Crystal & Space group & Case & Theory & Remark & Result & measured \\
\hline
delta-AuSn & P6$_{3}$/mmc & Zn at the Au position (ZnAu), substituted fraction x = 1/16 & PET-MAD-S 1.6 (machine-learned potential) & - & substitution energy 0.20 eV & - \\
trigonal NiPt$_{3}$O$_{8}$ & P$\bar{3}$m1 & - & r2SCAN & doubtful: it includes the strain energy of another functional's geometry & E$_{form}$ -0.64 eV atom⁻¹ & - \\
cubic Ti$_{3}$Sn & Pm$\bar{3}$m & Si at the Ti position (SiTi), substituted fraction x = 1/24 & PBEsol & - & substitution energy -0.52 eV & - \\
SbTeSe & C2/m & (100) surface, 12.5 Å film & PBEsol & - & E$_{surf}$ 0.18 J/m2 & - \\
monoclinic RbAuI$_{4}$O$_{12}$ & C2 & Mo at the I position (MoI) (site 1 of 2), substituted fraction x = 1/8 & PBEsol & - & theoretical largest energy gap near the Fermi level 1.590 eV; theoretical highest occupied to lowest unoccupied eigenvalue gap 0.283 eV & undoped RbAuI4O12 (C2): band gap = 2.5 eV \\
Ba2Ca7 & P-31m & (10-10) surface, 11.9 Å film & PBEsol & - & work function φ 2.59 eV & - \\
rhombohedral BaMgPdAl & R3m & (11$\bar{2}$0)-oriented surface, 11.2 Å thick film & HSE06 & doubtful: it includes the strain energy of another functional's geometry & E$_{surf}$ 0.71 J/m2 & - \\
monoclinic CuSnS$_{3}$ & P2$_{1}$/m & - & vdW-DF & - & electronic DOS in a window of about ±0.4 eV centered on the Fermi energy 0.335 states/eV per atom & - \\
VSeSH & Pm & - & MACE-MPA-0+D3(BJ) (machine-learned potential) & - & atomic volume 14.3 Å3/atom & - \\
PdAg$_{3}$ & - & (100) surface slab, approximately 12 Å in thickness, {0001}-oriented with respect to the parent hexagonal axes & HSE06 & - & work function φ 4.47 eV & - \\
tetragonal Hf$_{2}$PdCu & P4/mmm & - & SCAN+rVV10 & doubtful: it includes the strain energy of another functional's geometry & E$_{form}$ -0.43 eV atom⁻¹ & - \\
tetragonal Cs$_{2}$AgCuBr$_{6}$ & I4/mmm & (100)-oriented surface, 11.1 Å thick film & HISS+SOC & - & ionization potential 7.09 eV & - \\
WFePt2 & P4/mmm & - & PBEsol & - & C$_{12}$ 80.16 GPa; C$_{13}$ 184.3 GPa; C$_{33}$ 405.8 GPa; C$_{44}$ 155.8 GPa; highest spin magnetic moment among all atomic sites 2.967 μ_B; Poisson's ratio (Voigt–Reuss–Hill average) 0.275 & - \\
tetragonal CrPd$_{9}$Au$_{2}$ & P4/mmm & Zn at the Au position (ZnAu), substituted fraction x = 1/4 & r2SCAN & not the ground state & unit-cell edge length a 3.917 Å; c 11.81 Å; average nearest-neighbor distance at the 12-coordinate dopant site 2.764 Å; ΔV/V (per-atom volumes) -1.042 % & - \\
monoclinic La$_{3}$Pd$_{4}$Zn$_{4}$ & C2/m & Pt at the Pd position (PtPd) (next to 3 La and 6 Zn), substituted fraction x = 1/12 & BLYP & doubtful: it includes the strain energy of another functional's geometry & substitution energy -0.50 eV & - \\
trigonal Ta$_{3}$WCo$_{8}$ & P3m1 & neutral vacancy on the Co sublattice (VCo) (site 3 of 4), 36-atom cell, chemical potentials of the pure elements & MACE-MPA-0 (machine-learned potential) & - & formation energy E$_{f}$ 2.01 eV & - \\